La$_2$PdHgSb$_2$O$_2$ in P-4m2 / r2SCAN / heat of formation: -1.89 eV atom⁻¹
C$_2$ZnN$_2$Se$_2$ in P2$_1$/c / PET-OMat-S (machine-learned potential) (remark: doubtful: it includes the strain energy of another functional's geometry) / heat of formation: 0.22 eV atom⁻¹
VB2 in R-3m / r2SCAN / heat of formation: -0.67 eV atom⁻¹ [experimental value: VB2 (P6/mmm): formation enthalpy -0.7328 eV/atom (298 K, solute-solvent drop calorimetry)]
C$_6$H$_4$BClF$_3$NO$_2$ in C2/c / rVV10 / heat of formation: -0.82 eV atom⁻¹
Y8AsP3Sb4 in I4/mmm / SCAN+rVV10 (remark: doubtful: it includes the strain energy of another functional's geometry) / heat of formation: -1.48 eV atom⁻¹
Zn2Pb2As3P in C2 / HSE06 (remark: doubtful: it includes the strain energy of another functional's geometry) / heat of formation: -0.09 eV atom⁻¹
Zr$_2$Ru$_3$NiSi$_2$Ge in Amm2 / BEEF-vdW / heat of formation: -0.60 eV atom⁻¹
ReMoPSb3 in Cm / PBEsol / heat of formation: 0.00 eV atom⁻¹
Hf3Pt2CoAl3 in P-62m / LDA (remark: doubtful: it includes the strain energy of another functional's geometry) / heat of formation: -0.91 eV atom⁻¹
Hg$_2$SiS$_4$ in I-42m / PBEsol+D3(BJ) / heat of formation: -0.48 eV atom⁻¹
AgInOS in P2$_1$/c / LDA / heat of formation: -0.90 eV atom⁻¹
NpBr3 in P63/m / N12 / heat of formation: -1.43 eV atom⁻¹ [experimental value: formation enthalpy -725 kJ/mol (hexagonal, 298 K)]